formula  symmetry  case  functional  result  experimental value
potassium indium tantalum chloride (K<sub>4</sub>InTaCl<sub>12</sub>)  #166  -  DFT (PBEsol)  formation energy per atom -1.66 eV/atom  -
H<sub>2</sub>MnO<sub>2</sub>  -  ultrathin sheet, +2% in-plane biaxial strain  HSE06 hybrid DFT  electron affinity (EA) 1.40 eV  -
tin ruthenium arsenide (SnRuAs<sub>2</sub>)  #160  -  DFT (PBE)  average volume per atom 24.8 Å³ per atom  -
CaBi2SnO6  R-3  +1.5% biaxial strain in the (0001) plane  DFT (PBE)  length of lattice vector a 6.190 Å; c lattice constant 14.42 Å; volumetric mass density 7.001 g/cm³; average nearest-neighbour interatomic distance 2.178 Å; smallest first-neighbour distance of oxygen 2.111 Å; longest O–X distance (X = first-shell neighbor) 2.547 Å  -
SrTaP2Cl  Ima2  -  PET-OMAD-S (machine-learned potential)  formation energy per atom -0.96 eV/atom  -
fcc copper  -  -  optB88-vdW  elastic constant C<sub>44</sub> 72.49 GPa  C44 = 75.4 GPa (at room temperature, by averaging published measurements, on single crystals)
MgScGaSnN<sub>4</sub>  #6  (100)-plane biaxial strain: +3.6%  DFT (PBE)  average volume per atom 14.2 Å³ per atom  -
Mg2CdZnTe4  P3m1  P3m1 order with 40% unlike pairs  SevenNet-0 (machine-learned potential)  total energy with respect to the P3m1 configuration with 20% unlike-atom pairs -0.354 meV atom⁻¹  -